hybrid DFT (HSE06) predicts that monoclinic Al5BNP3As2 in Pm, No. 6 has a calculated smallest direct gap of 0.641 eV.
DFT (PBEsol) predicts that hexagonal UCoAl4 in P-62m, No. 189 (uniaxial strain ε = +1% along [0001]) has a density of states within about 0.4 eV of the Fermi level of 1.163 states/eV per atom, a spin polarisation near the Fermi level of 45.37 %, a largest spin moment on one atom of 1.402 μB, an energy relative to the unstrained cell of 0.865 meV/atom and a uniaxial stress, positive in tension of 1.691 GPa.
hybrid DFT (HSE06) gives orthorhombic MoP2 in Cmc21, No. 36 ([100] axis strained by +1.5%, remaining dimensions unchanged) a calculated band gap of 0.00 eV. When unstrained MoP2 (orthorhombic Cmc21) is measured, the band gap is 0 eV (metallic, no gap).
hybrid DFT (HSE06) gives trigonal AgSnGaF6 in P3, No. 143 a calculated band gap of 5.04 eV.
SevenNet-l3i5 (machine-learned potential) gives orthorhombic MnCoNi6 in Pmm2, No. 25 (uniaxial strain ε = +0.75% along [001]) a volume of 11.0 Å³ per atom.
DFT (r2SCAN) predicts that tetragonal Sr3Au2Fe2O5Se2 in I4/mmm, No. 139 has a density of states within about 0.4 eV of the Fermi level of 0.193 states/eV per atom, a spin polarisation near the Fermi level of -60.29 % and a largest spin moment on one atom of 4.013 μB.
PET-OMat-S (machine-learned potential) gives orthorhombic Ti2CrCoPt2Al2 in Pmmm, No. 47 (uniaxial strain ε = -0.75% along [100]) an energy relative to the unstrained cell of 0.485 meV/atom and a uniaxial stress, positive in tension of -1.481 GPa.
DFT (PBEsol) gives trigonal V2IrNi2Si4 in P3m1, No. 156 (uniaxial strain ε = +1% along [0001]) a calculated band gap of 0.00 eV.
r²SCAN+SOC gives orthorhombic MoPt2 in Immm, No. 71 ((010) in-plane biaxial strain of -1%) a density of states within about 0.2 eV of the Fermi level of 0.594 states/eV per atom and a mean Fermi velocity of 5.305 10⁵ m/s.
hybrid DFT (HSE06) predicts that tetragonal Mn3Ge in I4/mmm, No. 139 has a density of states within about 0.2 eV of the Fermi level of 0.292 states/eV per atom, a spin polarisation near the Fermi level of -51.45 % and a largest spin moment on one atom of 3.969 μB. In experiments on Mn3Ge (I4/mmm), the ordered moment is 1.9 μB (D0_22, for Mn, 298 K, composition Mn3.4Ge, site II).
PET-OMat-S (machine-learned potential) gives WNb5Al2 in P-4m2 a lowest optical phonon at the zone centre (negative if imaginary) of 59.59 cm⁻¹.
hybrid DFT (HSE06) predicts that orthorhombic MoSnSe4 in Imm2, No. 44 has a calculated band gap of 0.00 eV.
DFT (r2SCAN) predicts that trigonal Hf3Zr2VN6 in P3m1, No. 156 has an elastic constant C33 of 567.3 GPa, an elastic constant C44 of 101.4 GPa, a Poisson's ratio (Hill average) of 0.270, a longitudinal speed of sound in a polycrystal of 6.670 km/s, a transverse speed of sound in a polycrystal of 3.744 km/s and an elastic Debye temperature of 553.0 K.
DFT (r2SCAN) predicts that Co2CuAl in P4/mmm (remark: doubtful: it relaxed to a cell whose proportions differ from the given one's by over 8%) has a lowest optical phonon at the zone centre (negative if imaginary) of 182.6 cm⁻¹.
PET-OMat-S (machine-learned potential) gives hexagonal YIrAl in P-62m, No. 189 a bulk modulus of 117 GPa.
rVV10 predicts that cubic C12O12Ru4S4 in I-43m, No. 217 (P = 1.5 GPa) has a lowest optical phonon at the zone centre (negative if imaginary) of 75.15 cm⁻¹.
PBEsol+DMFT predicts that BaCrPO6 in P312 (on the lattice of BaMoPO6) has a largest lasting moment of a d shell in the paramagnet of 1.143 μB, a largest instantaneous moment of a d shell of 1.888 μB and a mass enhancement of the quasiparticles of 3.205.
DFT (PBEsol) gives trigonal BaSrHg2Sb2 in P-3m1, No. 164 (P = 6 GPa) a density of states within about 0.2 eV of the Fermi level of 0.342 states/eV per atom.
hybrid DFT (HSE06) gives triclinic Li2HPS4 in P1, No. 1 a formation energy of -0.73 eV per atom.
DFT (LDA) predicts that trigonal NaCrTe2 in P-3m1, No. 164 has a lowest optical phonon at the zone centre (negative if imaginary) of 113.1 cm⁻¹.
DFT (r2SCAN) predicts that orthorhombic MoCoGe in Pnma, No. 62 (P = 2 GPa) has a volume of 13.1 Å³ per atom.
DFT (PBEsol) gives tetragonal Ca2MgNi4In3 in P-4m2, No. 115 a formation energy of -0.19 eV per atom.
DFT (r2SCAN) predicts that cubic perovskite RbMnCl3 has a net magnetic moment of 0.00 μB per atom.
PBEsol+U+SOC predicts that monoclinic MgY2FeO6 in C2/m, No. 12 (P = 6 GPa) has a density of states within about 0.2 eV of the Fermi level of 0.510 states/eV per atom, a largest spin moment on one atom of 1.665 μB and a largest orbital moment on one atom, in size of 0.082 μB.